| crystal | symmetry | case | method | result | experiment |
|---|---|---|---|---|---|
| Ba2MgAu3Ge4 | P-4m2 | - | r²SCAN+D3(BJ)-ATM+SOC | density of states within about 0.4 eV of the Fermi energy 0.354 states/eV per atom | - |
| monoclinic HfZrSe3Te | C2/m | freestanding sheet, number of layers: 2 | HISS | EA 5.07 eV | - |
| tetragonal Ag7Cu | I4/mmm | neutral copper on the silver site (next to 8 Ag and 4 Cu), cell size N_atoms = 32 | HSE12 | density of states within about 0.4 eV of the Fermi energy 0.228 states/eV per atom | - |
| InGa5S6 | P3m1 | Zn substituting for In, 1 in 4 | r²SCAN+D3(BJ) | calculated max. energy gap near EF 1.583 eV; calculated electronic gap between occupied and empty levels 0.000 eV | - |
| monoclinic titanium trisulphide | P21/m | - | optB86b-vdW | calculated max. energy gap near EF 0.251 eV; calculated electronic gap between occupied and empty levels 0.251 eV | optical gap = 1.0 eV (rounded literature value) |
| orthorhombic Mg2NiO4 | Cmmm | - | LDA | formation energy per atom -2.38 eV/atom | - |
| tetragonal Cd2SnSiP4 | I-4 | - | LDA | electron effective mass 0.09 mₑ | - |
| rhombohedral Ti2V2C3N | R-3m | substitutional iron impurity at the vanadium site, 1 out of 8 | LDA | density of states within about 0.4 eV of the Fermi energy 0.416 states/eV per atom | - |